Computed values

CrSi$_{2}$ in Fddd, #70 was studied in PET-OMat-S (machine-learned potential), where its volume per atom equals 12 Å³ per atom. Measurements on CrSi2 (P6422) find a volume of 12.02 Å³/atom (diffraction).
Within GGA-PBEsol, Sc2InAl2N5 in R-3m (at 8 GPa) (remark: without LO-TO splitting) is found to have a highest optical phonon frequency at Γ of 737 1/cm.